Computed values

Calculations on the Mn-Fe-Pt-Ni compound MnFePt₃Ni₃ (C2/m, #12) with HSE06 yield a calculated band gap of 0.00 eV.

With PBE0, we obtain for Hg2 Mg1 S2 Se4 Zn3 (Cm, #8) a calculated band gap of 2.09 eV.

With HSE06, we obtain for B19 WIr (Pmma, #51) (under +2.25% shear between [001] and [100]) a calculated band gap of 0.00 eV.

Calculations on AlGaS2Te (Pmm2) (+4.5% shear strain between [100] and [001]) with HSE06 yield a calculated band gap of 3.18 eV.

Calculations on HgInSb (mercury indium antimonide) (C2/m, #12) (cell parameters taken from HgBiSb) with WC yield a calculated band gap of 0.00 eV.

Calculations on C₈H₁₄O₄ (P1, #1) (at 2 GPa) with MN12-SX yield a calculated band gap of 6.86 eV.

Calculations on SrCaZnP₂ (strontium calcium zinc phosphide) (Cmc2₁, #36) (-3% equibiaxial strain in (001)) with HSE06 yield a calculated band gap of 1.63 eV.

Calculations on S2 Se4 Ti1 Zr2 (P3̄m1, #164) with HSE06 yield a calculated band gap of 0.49 eV.

With HSE06+D3, we obtain for N (C2/c, #15) (at 2 GPa) a calculated band gap of 9.12 eV. As measured, N2 (Pa-3) has an optical gap of 8.5 eV (film, 6 K, VUV absorption).

Calculations on Li₂Ba₂BiSb (lithium barium bismuth antimonide) (Imma, #74) (+1% equibiaxial strain in (001)) with evGW@r2SCAN yield a calculated band gap of 0.88 eV.

With optB88-vdW, we obtain for Pb₂Zn₃S₅ (lead zinc sulfide) (R3m, #160) (at 3 GPa) a calculated band gap of 0.59 eV.

Calculations on CdZrF₆ (cadmium zirconium fluoride) (P3̄1c, #163) (-1% equibiaxial strain in (0001)) with CAM-B3LYP yield a calculated band gap of 11.32 eV.

With rVV10, we obtain for NbPtS3Se (P3m1) a calculated band gap of 0.00 eV.

With TASK, we obtain for GeBrF3 (Cmc21) (at 3 GPa) a calculated band gap of 5.47 eV.

With r2SCAN, we obtain for SrPdSb2O6 (R3) (on the lattice of SrPdBi2O6) a calculated band gap of 0.85 eV.

With HSE06+D3(BJ), we obtain for S4 Se2 Ta1 Ti2 (P3m1, #156) a calculated band gap of 0.00 eV.